First-principles data

tetragonal Ir1 Mn1 Ti2 (space group P4/mmm), cell parameters taken from Ti2MnCo | DFT-LDA | density of states within about 0.2 eV of the Fermi level: 0.235 states/eV per atom
rhombohedral sodium niobate (space group R3c), +0.8% (0001) biaxial strain | PET-OMat-S (machine-learned potential) | volume: 12.7 Å³/atom; vs experiment: unstrained NaNbO3 (R3c): volume = 11.93 Å³/atom (84 K, diffraction)
B2 MnZn, -1.2% (001) biaxial strain | GGA-PBE | net moment: 0.00 μB/atom
tetragonal Hf1 S5 W1 (space group I4mm), at 1 GPa | GGA-PBE | change in volume: -1.989 %
tetragonal O7 Pb3 Ru2 (space group I4/mmm) | LAK (remark: doubtful: it includes the strain energy of another functional's geometry) | energy of formation: -1.27 eV/atom
monoclinic Co2 Ni1 Si6 (space group C2/m), Immm-type ordering | MACE-MPA-0 (machine-learned potential) | volume: 13.1 Å³/atom
Al3PAsSb (space group P3m1) | DFT-LDA | mean electron mass: 0.33 m_e
orthorhombic ordered Cd0.8Hg0.2S (space group Imm2), +3% (001) biaxial strain | DFT-LDA | volume: 24.8 Å³/atom
monoclinic Li1 O6 Ti1 V2 (space group Cm), -0.8% (100) biaxial strain | GGA-PBEsol | net moment: 0.30 μB/atom
MoSeTe (space group P-6m2) | GGA-PBEsol (remark: doubtful: it includes the strain energy of another functional's geometry) | energy of formation: -0.48 eV/atom
monoclinic Al6 Co2 Rh1 Ru3 (space group Cm), -1.2% (001) biaxial strain | GGA-PBE | volume: 12.7 Å³/atom
ordered GeS0.5Se0.5, 2D sheet | optB88-vdW | theoretical smallest direct gap: 1.551 eV
trigonal ordered Cd0.5Zn0.5Te (space group P3m1) | GGA-PBE | mean electron mass: 0.06 m_e
Ta3AlC2 MAX phase | GGA-PBE | volume: 13.2 Å³/atom; vs experiment: volume = 13.32 Å³/atom (293 K, diffraction)
tetragonal Ba2FeNbO6 (barium iron niobate) (space group P4/mmm) | GGA-PBE (remark: not the ground state) | net moment: 0.43 μB/atom
thenardite (Na2SO4) (space group Fddd), +2% uniaxial strain along [100] | DFT-LDA | theoretical smallest direct gap: 5.210 eV
tetragonal F1 Pb2 Sc1 Te3 (space group I4mm), at 3 GPa | GGA-PBE | lattice constant a: 5.466 Å | density: 6.685 g/cm³ | mean distance to the nearest neighbour: 2.537 Å | mean distance from the Pb site to its first shell of neighbours: 3.074 Å
tetragonal Cs1 Ge3 Pt1 (space group I4mm) | PET-OMat-S (machine-learned potential) | elastic constant C44: 33.04 GPa
AgTlTeO3 (space group Iba2), +3.38% shear strain between [100] and [010] | rev-vdW-DF2 | hole mass (harmonic mean over directions): 4.362 m_e | energy relative to the unstrained cell: 0.494 meV/atom | shear stress: 0.262 GPa
Li2TaSbO6 (space group R3), +1% biaxial strain in the (0001) plane | HSE06@PBE | theoretical band gap: 5.10 eV
trigonal Ga4 Pb1 Te7 (space group P-3m1) | PBE+D3(BJ) | density: 7.095 g/cm³ | mean distance to the nearest neighbour: 2.858 Å | lattice constant a: 4.131 Å | lattice constant c: 21.85 Å | mean distance from the Pb site to its 6 nearest neighbours: 3.188 Å
cubic BaSrTi2O6 (BST50) (space group Fm-3m), +1.5% (001) biaxial strain | WC | energy relative to the unstrained cell: 6.105 meV/atom | mean in-plane stress, positive in tension: 5.163 GPa
TaWS4, sheet, +1.5% uniaxial strain along a shortest lattice vector | GGA-PBE | work function: 5.83 eV
hexagonal Al3 C3 Ti1 (space group P6_3/mmc), +2% (0001) biaxial strain, out-of-plane dimension fixed | GGA-PBE (remark: doubtful: the average over energy may be far from the value at the Fermi level itself, and can even change the other way) | density of states within about 0.4 eV of the Fermi level: 0.238 states/eV per atom
rutile-type zirconia (space group P4_2/mnm), +1% (001) biaxial strain | GGA-PBEsol | lattice constant a: 4.902 Å | lattice constant c: 3.223 Å | density: 5.284 g/cm³ | mean distance to the nearest neighbour: 2.101 Å | shortest distance from O to its first shell of neighbours: 2.101 Å | longest distance from O to its first shell of neighbours: 2.118 Å; vs experiment: unstrained ZrO2 (phase not stated): density = 5.9 g/cm³
monoclinic S6 Sn2 Ti1 (space group C2/m) | DFT-LDA | theoretical band gap: 0.00 eV
TaMo3CN (space group Cm) | GGA-PBEsol | volume: 12.4 Å³/atom
trigonal Ge2 Sc2 Te5 (space group P-3m1), -2% (0001) biaxial strain | rVV10 | mean electron mass: 0.64 m_e
rock-salt TiC (space group Fm-3m) | LAK (remark: without LO-TO splitting) | top optical phonon: 548 cm-1
trigonal HgS (mercury sulfide) (space group P3_121) | BLYP (remark: doubtful) | density of states within about 0.4 eV of the Fermi level: 0.294 states/eV per atom
rhombohedral Li2 Nb1 O6 Sb1 (space group R-3) | HSEsol | theoretical band gap: 4.15 eV
cubic Ni2 Pd1 Sn1 (space group Fm-3m) | r²SCAN | energy of formation: -0.20 eV/atom